{"formula": "NaRhS2", "sg": "R-3m, #166", "xc": "PET-MAD-S 1.6 (machine-learned potential)", "cell volume per atom [Å^3/atom]": 17.6}
{"formula": "HgTe", "sg": "P3221", "case": "-1% biaxial strain in the (11-20) plane", "xc": "DD-r2SCANH", "calculated Eg^dir [eV]": 1.356, "experiment": "unstrained HgTe (zincblende, F-43m): band gap = 0.0 eV (298 K, zero-gap, direct)"}
{"formula": "LuAlNb2O8", "sg": "Cm, #8", "case": "on the lattice of LuGaNb2O8", "xc": "r2SCAN meta-GGA", "lowest zone-center optical phonon frequency (negative if imaginary) [cm^-1]": 88.00, "mean high-frequency relative permittivity": 4.001, "n∞ (orientational average)": 2.000}
{"formula": "ordered HgS0.8Te0.2", "sg": "I-4, #82", "xc": "PET-OMat-S+D3(BJ) (machine-learned potential)", "bulk modulus [GPa]": 51}
{"formula": "Bi2GeO5", "sg": "Cmc21, #36", "case": "+1.5% biaxial strain in the (100) plane", "xc": "PET-OMAD-S (machine-learned potential)", "cell volume per atom [Å^3/atom]": 14.7, "experiment": "unstrained Bi2GeO5 (Cmc21): volume = 14.46 Å³/atom (diffraction)"}
{"formula": "NiCu3", "sg": "Pmmm, #47", "xc": "DFT (PBEsol)", "vt (polycrystal) [km/s]": 2.635, "Debye temperature from elastic wave velocities [K]": 395.5}
{"formula": "Al5Ge", "sg": "Cmmm, #65", "xc": "WC", "remark": "doubtful: it includes the strain energy of another functional's geometry", "formation energy per atom [eV atom⁻¹]": 0.05}
{"formula": "TiMoSi3C5", "sg": "P3m1, #156", "xc": "LDA+SOC", "average DOS within approximately ±0.2 eV of the Fermi level [states/eV per atom]": 0.322}
{"formula": "MgCdGe2P4", "sg": "I-4", "xc": "PET-OMAD-S (machine-learned potential)", "vt (polycrystal) [km/s]": 2.863, "Debye temperature from elastic wave velocities [K]": 339.9}
{"formula": "Sr2NiAgSi6", "sg": "Amm2", "xc": "MACE-MPA-0 (machine-learned potential)", "bulk modulus [GPa]": 78}
{"formula": "PbB2S2OF2", "sg": "Cm, #8", "xc": "r2SCAN+rVV10", "formation energy per atom [eV atom⁻¹]": -1.77}
{"formula": "In5AlP6", "sg": "P3m1, #156", "xc": "GFN1-xTB (tight binding)", "remark": "without LO-TO splitting", "ω_max(Γ) [cm^-1]": 376}
{"formula": "Y5ScN4", "sg": "C2/m, #12", "xc": "r2SCAN+rVV10", "cell volume per atom [Å^3/atom]": 17.5}
{"formula": "La2LuScO6", "sg": "P-6m2, #187", "xc": "MACE-MPA-0 (machine-learned potential)", "shear modulus (VRH average) [GPa]": 33.00, "isotropic Young's modulus in the Voigt–Reuss–Hill (VRH) scheme [GPa]": 89.35, "single-crystal elastic constant C11 [GPa]": 144.9, "single-crystal elastic constant C12 [GPa]": 94.75, "single-crystal elastic constant C13 [GPa]": 44.36, "single-crystal elastic constant C33 [GPa]": 270.1}
{"formula": "IrO2", "sg": "P42/mnm", "case": "+2% uniaxial strain along [100]", "xc": "DFT (PBEsol)", "cell volume per atom [Å^3/atom]": 10.5, "experiment": "unstrained IrO2 (P42/mnm): volume = 10.68 Å³/atom (diffraction)"}
{"formula": "ordered Sn0.3Si0.7", "sg": "R3m, #160", "xc": "DFT-LDA", "calculated energy band gap [eV]": 0.00}
{"formula": "PtZn2", "sg": "I4/mmm, #139", "case": "on the lattice of PtAu2", "xc": "rMS-RPBEl", "calculated energy band gap [eV]": 0.00}
{"formula": "NbCu4", "sg": "I4/m, #87", "xc": "r2SCAN meta-GGA", "cell volume per atom [Å^3/atom]": 12.8}
{"formula": "Cu2AlInSeSTe2", "sg": "P1, #1", "xc": "r2SCAN meta-GGA", "theoretical density [g/cm^3]": 5.281, "average distance from each atom to its closest neighbor [Å]": 2.417, "unit-cell parameter a [Å]": 5.849, "unit-cell edge length b [Å]": 5.880, "unit-cell edge length c [Å]": 7.116, "mean nearest-neighbour (NN) distance of aluminum for a coordination number of 4 [Å]": 2.494}
{"formula": "Mg2CdZnO4", "sg": "P-42m", "xc": "SevenNet-0 (machine-learned potential)", "lowest zone-center optical phonon frequency (negative if imaginary) [cm^-1]": 109.3}
{"formula": "Ti4Ru3Cu", "sg": "Pmmm", "xc": "PET-OMat-S (machine-learned potential)", "shear modulus (VRH average) [GPa]": 70.79, "isotropic Young's modulus in the Voigt–Reuss–Hill (VRH) scheme [GPa]": 187.9, "Voigt-Reuss-Hill Poisson ratio ν_VRH": 0.327, "longitudinal wave speed cL in a polycrystal [km/s]": 5.889, "vt (polycrystal) [km/s]": 2.987, "Debye temperature from elastic wave velocities [K]": 407.8}
{"formula": "SrNi2Si2N", "sg": "I4/mmm, #139", "case": "+3% uniaxial strain along [100]", "xc": "r2SCAN meta-GGA", "average DOS within approximately ±0.2 eV of the Fermi level [states/eV per atom]": 0.327, "strain energy per atom [meV atom⁻¹]": 5.128, "uniaxial stress σ (positive in tension) [GPa]": 3.901}
{"formula": "TiWV2Ge2", "sg": "P4mm", "xc": "HSE06 hybrid DFT", "lowest zone-center optical phonon frequency (negative if imaginary) [cm^-1]": 97.56}
{"formula": "CdMn2SnO6", "sg": "R3", "xc": "HSE06 hybrid DFT", "calculated energy band gap [eV]": 2.13}
{"formula": "Li2GeMoN4", "sg": "I-4", "case": "+1% biaxial strain in the (001) plane", "xc": "HSE06 hybrid DFT", "remark": "without LO-TO splitting", "ω_max(Γ) [cm^-1]": 959}
{"formula": "CaTiGa", "sg": "P4/nmm", "xc": "PET-MAD-S 1.6 (machine-learned potential)", "remark": "without LO-TO splitting", "ω_max(Γ) [cm^-1]": 260}
{"formula": "ordered Mg0.5Zn0.5Se", "sg": "P-4m2, #115", "case": "+1.5% shear strain between [100] and [001]", "xc": "DFT (PBEsol)", "calculated Eg^dir [eV]": 1.708}
{"formula": "MgCu4P2", "sg": "P42/mnm", "case": "-1.6% biaxial strain in the (001) plane", "xc": "HSE06 hybrid DFT", "average DOS within approximately ±0.4 eV of the Fermi level [states/eV per atom]": 0.081, "strain energy per atom [meV atom⁻¹]": 3.824, "average in-plane stress (tensile positive) [GPa]": -2.916}
{"formula": "CdZn3SeTe2S", "sg": "Pm, #6", "xc": "Stillinger-Weber (force field)", "cell volume per atom [Å^3/atom]": 26.0}
{"formula": "YRhPtZn", "sg": "F-43m, #216", "xc": "OFR2", "cell volume per atom [Å^3/atom]": 16.7}
{"formula": "Rb2GeF2Cl4", "sg": "I4/mmm", "xc": "DFT (PBEsol)", "remark": "doubtful", "orientationally averaged effective hole mass (harmonic average) [m0]": 1.352}
{"formula": "GaB2P3", "sg": "P3m1, #156", "xc": "DFT (PBEsol)", "remark": "without LO-TO splitting", "ω_max(Γ) [cm^-1]": 752}